{"compound": "LuOs3B2", "space_group": "P6/mmm", "system": "+1.6% biaxial strain in the (10-10) plane", "method": "GGA-PBEsol", "volume per atom [Å^3/atom]": 13, "lab value": "unstrained LuOs3B2 (P6/mmm): volume = 13.16 Å³/atom (diffraction)"}
{"compound": "Au3Ge", "space_group": "Fm-3m", "system": "on the lattice of Au3Cd", "method": "r²SCAN", "density of states within about 0.2 eV of the Fermi energy [states/eV per atom]": 0.190, "Fermi velocity averaged over the Fermi surface [10⁵ m/s]": 11.73}
{"compound": "FeCo2Ni", "space_group": "Pmm2", "method": "GGA-PBE", "remark": "doubtful", "net spin moment [Bohr magnetons per atom]": 1.6}
{"compound": "Ni2MnFe", "space_group": "P4/mmm", "method": "r²SCAN", "density of states within about 0.2 eV of the Fermi energy [states/eV per atom]": 0.638, "Fermi velocity averaged over the Fermi surface [10⁵ m/s]": 4.212, "spin polarization near the Fermi level [%]": -54.05, "largest atomic spin magnetic moment [μB]": 3.677}
{"compound": "Hf3Si3N8", "space_group": "R3", "method": "LDA", "calculated band gap E_g [eV]": 2.6}
{"compound": "CuAlTe2", "space_group": "R-3m", "method": "GGA-PBE", "density of states within about 0.2 eV of the Fermi energy [states/eV per atom]": 0.472, "Fermi velocity averaged over the Fermi surface [10⁵ m/s]": 5.626}
{"compound": "TaN", "space_group": "I41md", "system": "+1% biaxial strain in the (001) plane", "method": "GLLB-SC", "hole effective mass m_h* harmonically averaged over directions [m_0]": 0.225}
{"compound": "ZnSe", "space_group": "P63mc", "system": "on the lattice of ZnS", "method": "GGA-PBE", "Voigt–Reuss–Hill shear modulus [GPa]": 22.78, "VRH Young's modulus [GPa]": 63.88, "C11 [GPa]": 139.3, "C12 [GPa]": 98.61, "C13 [GPa]": 83.85, "lab value": "unstrained ZnSe (F-43m): shear modulus = 28.5 GPa (polycrystal), Young's modulus = 75.4 GPa (polycrystal, ultrasonic pulse-echo overlap)"}
{"compound": "VZrC2", "space_group": "P4/mmm", "method": "GGA-PBE", "bulk modulus B_0 [GPa]": 241}
{"compound": "Sr2TiSnO6", "space_group": "Fm-3m", "system": "+1% biaxial strain in the (001) plane", "method": "GGA-PBEsol", "remark": "doubtful", "hole effective mass m_h* harmonically averaged over directions [m_0]": 1.086}
{"compound": "InGaAlAs3", "space_group": "P1", "method": "PET-OMAD-S (machine-learned potential)", "E_f [eV per atom]": -0.3}
{"compound": "ordered Na0.25Li1.75O", "space_group": "Cm", "system": "+1% biaxial strain in the (010) plane, other dimensions held", "method": "GGA-PBEsol", "mean NN distance [angstrom]": 1.955, "shortest O–neighbor distance in the first coordination shell [angstrom]": 1.876, "longest O–neighbour distance in the first coordination sphere [angstrom]": 2.317}
{"compound": "BaSrZr2O6", "space_group": "P4/mmm", "system": "+5.4% shear strain between [100] and [001]", "method": "HSE06@PBE", "calculated band gap E_g [eV]": 4.8}
{"compound": "InAlAsN", "space_group": "Pmm2", "system": "-0.75% biaxial strain in the (001) plane", "method": "GGA-PBE", "volume per atom [Å^3/atom]": 19}
{"compound": "Zr4Co7Ge6", "space_group": "Im-3m", "system": "+3% uniaxial strain along [001], other dimensions held", "method": "GGA-PBE", "density of states within about 0.4 eV of the Fermi energy [states/eV per atom]": 0.577, "strain energy [meV per atom]": 10.26, "σ_uniaxial (tensile > 0) [GPa]": 7.492}
{"compound": "ZrNBr", "system": "nanosheet, -2% biaxial strain in its plane", "method": "GGA-PBEsol", "mean NN distance [angstrom]": 2.348, "separation of the outermost nuclei along the surface normal [angstrom]": 6.614, "shortest Zr–neighbor distance in the first coordination shell [angstrom]": 2.096, "longest Zr–neighbour distance in the first coordination sphere [angstrom]": 2.186}